hexagonal zinc metatitanate; r2SCAN+rVV10; volume: 10.2 Å³/atom
Sr<sub>2</sub>ScNbO<sub>6</sub> (Fm-3m, no. 225); PBEsol; volume: 13.1 Å³/atom
4H-zinc sulfide (P6<sub>3</sub>mc, no. 186), at 2.5 GPa; HSE06 (remark: doubtful: the cell may not be fully relaxed); volume: 19.3 Å³/atom; vs lab value: ZnS (4-layer polytype, P63mc) at ambient pressure: volume 19.81 Å³/atom (diffraction)
AgAlGeSe<sub>2</sub>S<sub>2</sub> (C2, no. 5); r2SCAN; volume: 23.8 Å³/atom
LiSrZnF<sub>6</sub> (P312, no. 149); MACE-MPA-0 (machine-learned potential); volume: 14.2 Å³/atom
Nb<sub>6</sub>RhNi (Pm-3, no. 200); MS-B86bl; volume: 16.6 Å³/atom
L12 Ni<sub>3</sub>Ge (Pm-3m, no. 221), +0.8% uniaxial strain along [111]; r2SCAN-L; volume: 11.3 Å³/atom
fluorite-type germanium dioxide; rigid-ion Morse (force field); volume: 8.9 Å³/atom; vs lab value: GeO2 (P42/mnm): volume 9.26 Å³/atom (diffraction)
2H-YCuO2 (P63/mmc), -0.5% biaxial strain in the (0001) plane; PBEsol; volume: 14.9 Å³/atom
Ni2PdS4 (Cmmm), at 6 GPa; HSE06; volume: 14.6 Å³/atom
Zr<sub>3</sub>SnO<sub>8</sub> (Cm, no. 8); rigid-ion Morse (force field); volume: 14.8 Å³/atom
Nb<sub>3</sub>Si<sub>2</sub> (P4/mbm, no. 127); optB88-vdW; volume: 16.1 Å³/atom